First-principles data

Q: What does r²SCAN give for CoNiP [P4/nmm] (-3% biaxial strain in the (100) plane) (remark: doubtful: the average over energy may be far from the value at the Fermi level itself, and can even change the other way)?
A: The DOS within ~0.2 eV of EF is 0.161 states/eV per atom.

Q: What does MS1 give for BaNa4Y4 [I4/mmm, #139]?
A: The DOS within ~0.2 eV of EF is 1.241 states/eV per atom.

Task: estimate the LDA result for TiCo2Sn [P4/mmm, #123] ((001) biaxial strain, ε = +1%).
Answer: DOS within ~0.2 eV of EF 0.913 states/eV per atom, avg. Fermi velocity vF 1.874 10⁵ m/s, spin polarization near EF -19.85 % and max. atomic spin moment ms 0.652 μ_B
As measured, unstrained TiCo2Sn (Fm-3m) has an ordered moment of 1.03 μB (for Co, Moment per Co).

Task: estimate the PBEsol result for Ni3Zn3Ga2 [Pmmm, #47].
Answer: DOS within ~0.2 eV of EF 0.444 states/eV per atom, VRH shear modulus G 43.94 GPa, isotropic Young's modulus in the Voigt–Reuss–Hill (VRH) scheme 120.0 GPa, VRH Poisson's ratio 0.365, longitudinal wave speed cL in a polycrystal 4.889 km s⁻¹ and aggregate shear-wave velocity VS 2.252 km s⁻¹

Task: estimate the PBEsol result for ordered Fe3Sn0.5Si0.5 [P4/mmm, #123] (ε_[110] = +2.4%, uniaxial).
Answer: DOS within ~0.2 eV of EF 0.809 states/eV per atom, spin polarization near EF -23.21 %, max. atomic spin moment ms 2.610 μ_B, strain energy Es 1.879 meV per atom and uniaxial stress (+ tensile, − compressive) 1.486 GPa

Task: estimate the HSE06 result for Ti5Ru3 [P4/mmm, #123] ((100) biaxial strain, ε = +1.6%).
Answer: DOS within ~0.2 eV of EF 0.525 states/eV per atom

Task: estimate the LDA result for Co3Pt2 [P-3m1].
Answer: DOS within ~0.2 eV of EF 2.720 states/eV per atom and max. atomic spin moment ms 0.000 μ_B

Q: What does PBEsol give for AgCu2Al [Pm, #6]?
A: The DOS within ~0.2 eV of EF is 0.282 states/eV per atom.

Task: estimate the SCAN result for TiCo2NiSi5 [P3m1, #156].
Answer: DOS within ~0.2 eV of EF 0.362 states/eV per atom

Q: What does WC give for Ag2Fe3Ge [R-3m, #166] (remark: not the ground state)?
A: The DOS within ~0.2 eV of EF is 0.963 states/eV per atom, the spin polarization near EF is -54.07 % and the max. atomic spin moment ms is 2.343 μ_B.

Q: What does r²SCAN give for FeSn4 [P4/mcc, #124] ((001) biaxial strain, ε = +1%) (remark: doubtful)?
A: The DOS within ~0.2 eV of EF is 0.437 states/eV per atom, the strain energy Es is 2.793 meV per atom and the half-trace of the in-plane stress tensor (compression negative) is 1.928 GPa.

Q: What does HSE06 give for ZrIr6Al [P4/mmm, #123] (ε_[001] = -2%, uniaxial)?
A: The DOS within ~0.2 eV of EF is 0.574 states/eV per atom, the strain energy Es is 4.544 meV per atom and the uniaxial stress (+ tensile, − compressive) is -4.984 GPa.